Calculated properties

WMoP2As2 (Cm, no. 8)
functional: r2SCAN
average volume per atom: 16 Å3/atom

high quartz (silicon(IV) oxide), -0.8% strain applied along the [0001] axis
functional: PBEsol
average volume per atom: 14 Å3/atom
experiment: unstrained SiO2 (P6222): volume = 13.23 Å³/atom (diffraction)

MgNi2 (Fd-3m, no. 227)
functional: PBEsol
average volume per atom: 13 Å3/atom
experiment: MgNi2 (P63/mmc): volume = 13.29 Å³/atom (diffraction)

PtTi4Al5 (P4/m, no. 83)
functional: PBEsol
average volume per atom: 16 Å3/atom

YNi4B (P6/mmm, no. 191)
functional: PBEsol
average volume per atom: 12 Å3/atom

HfZrTi2Pd4Cu4Ga4 (I-42m, no. 121)
functional: r2SCAN
average volume per atom: 15 Å3/atom

Cd2OSe (I-42d, no. 122), under 8 GPa pressure
functional: N12
average volume per atom: 20 Å3/atom

In5GaAlP7 (R3m), +1.2% biaxial strain in the (0001) plane
functional: PBEsol
average volume per atom: 24 Å3/atom

Kr (Fm-3m)
functional: HSE06+D3
average volume per atom: 56 Å3/atom

Y2AuPd3 (P4mm), +0.5% uniaxial strain along [100]
functional: PET-OMat-S (machine-learned potential)
average volume per atom: 20 Å3/atom

Hf2V7C6 (P1, no. 1)
functional: r2SCAN
average volume per atom: 11 Å3/atom

IrCo2AgAl4 (C2/m, no. 12), R-3m atomic arrangement
functional: MACE-MPA-0 (machine-learned potential)
average volume per atom: 13 Å3/atom

B2 NiTi (Pm-3m), at 4 GPa
functional: r2SCAN-L
average volume per atom: 13 Å3/atom
experiment: NiTi (P21/m) at ambient pressure: volume = 13.64 Å³/atom (diffraction)

C10H10Cl2CdN6O2 (P-1, no. 2), under 1 GPa pressure
functional: r2SCAN+D3(BJ)
average volume per atom: 10 Å3/atom

CaPb2Te3 (Immm, no. 71), +0.5% strain applied along the [010] axis
functional: PBEsol
average volume per atom: 33 Å3/atom

ScGaB2O6 (R-3, no. 148)
functional: HSE06
average volume per atom: 9 Å3/atom

V2ReAl (P4_2/mmc, no. 131)
functional: TM
average volume per atom: 14 Å3/atom

TiSi3VC5 (P3m1)
functional: r2SCAN
average volume per atom: 11 Å3/atom

Sn4GaS8 (F-43m, no. 216)
functional: MS0
average volume per atom: 24 Å3/atom

tetragonal zircon BiVO4 (I41/amd), +2.25% uniaxial strain along [001]
functional: PET-OMAD-S+D3(BJ) (machine-learned potential)
average volume per atom: 14 Å3/atom
experiment: unstrained BiVO4 (I41/amd): volume = 14.63 Å³/atom (diffraction)

Hf4Pt4TlInSb2 (I-4)
functional: HSE06
average volume per atom: 21 Å3/atom

D03 Cu3Sn
functional: MACE-MPA-0 (machine-learned potential)
average volume per atom: 15 Å3/atom
experiment: Cu3Sn (Cmcm): volume = 14.28 Å³/atom (293 K, diffraction)

niobium(IV) sulfide (NbS2) (Pa-3, no. 205)
functional: GFN1-xTB (tight binding)
remark: doubtful: this method may have relaxed the cell to another structure than the given one
average volume per atom: 17 Å3/atom

LaZrAgN (Cmcm, no. 63)
functional: PBEsol
average volume per atom: 19 Å3/atom